Computed values

We ran PET-OMat-S (machine-learned potential) on AgCuPdSn (Pm, no. 6) and found that its V/N is 17 Å³ per atom.

When SrCaTi2O6 (P4mm, no. 99) is calculated with DFT-r2SCAN, the theoretical smallest valence-to-conduction band gap at the same k-point is 2.657 eV.

When SrTi2Mn2O9 (Pmmn, no. 59) is calculated with DFT-r2SCAN, the highest spin magnetic moment among all atomic sites is 2.880 Bohr magnetons.

When PbSO4 (plumbous sulfate) (Pmn21, no. 31) is calculated with DFT-PBE (remark: doubtful), the hole conductivity effective mass (directional harmonic mean) is 0.819 mₑ.

We ran DFT-PBEsol on ZrNi2 (Fd-3m) and found that its crystal density is 8.533 g/cc, its mean nearest-neighbor separation is 2.570 Å, its lattice parameter a is 6.874 Å and its average distance from the Ni site to its 6 nearest neighbors is 2.430 Å. As measured, ZrNi2 (Fd-3m) has a = 6.902 Å (polycrystal, powder XRD).

When GaAl2N3 (P3m1, no. 156) is calculated with DFT-PBEsol, the lowest zone-centre optic mode frequency (negative when imaginary) is 144.6 cm-1.

When Pb4C3Ge (Amm2, no. 38) is calculated with LAK, the density of states within about 0.2 eV of the Fermi energy is 0.159 states/eV per atom.

When Li2VSe2 (P-4m2, no. 115) is calculated with MACE-MPA-0 (machine-learned potential), the ΔEf is -0.8 eV per atom.

When CrMnGe (Ima2, no. 46) is calculated with DFT-PBE, the lattice parameter a is 7.129 Å, the lattice constant b is 10.77 Å and the unit-cell parameter c is 6.325 Å.

We ran SevenNet-0+D3(BJ) (machine-learned potential) on MgPbO2 (P4mm, no. 99) and found that its elastic stiffness coefficient c44 is 4.84 GPa and its Poisson's ratio from the Hill-averaged bulk and shear moduli is 0.281.

When NaLaTi2O6 (sodium lanthanum titanate) (P4/mmm, no. 123) is calculated with DFT-HSE06, the theoretical smallest valence-to-conduction band gap at the same k-point is 3.572 eV.

We ran rSCAN on SbAlO3 (P4mm, no. 99) (at a pressure of 2 GPa) and found that its conduction-band effective mass is 0.34 mₑ.

When Mg3CTe (Pm-3m, no. 221) (biaxially strained by -1.2% in the (001) plane) is calculated with DFT-r2SCAN, the energy relative to the unstrained structure is 2.506 meV/atom and the average in-plane stress (tensile positive) is -1.897 GPa.

We ran DFT-PBE on RuCo3Si8 (Cmmm, no. 65) (at a pressure of 5 GPa) and found that its density of states within about 0.4 eV of the Fermi energy is 0.400 states/eV per atom.

When AgHgSbS3 (Cc, no. 9) is calculated with DFT-r2SCAN, the crystal density is 6.039 g/cc, the mean nearest-neighbor separation is 2.441 Å, the lattice parameter a is 6.940 Å, the lattice constant b is 11.64 Å, the unit-cell parameter c is 7.927 Å and the β (conventional cell) is 115.3 deg.

When NaAsSe2 (R-3m) is calculated with DFT-PBEsol, the arithmetic mean of the Voigt and Reuss shear moduli is 27.54 GPa, the VRH-averaged elastic modulus E is 68.58 GPa, the elastic stiffness coefficient c11 is 95.80 GPa, the elastic stiffness coefficient c12 is 23.59 GPa and the elastic stiffness coefficient c13 is 25.99 GPa.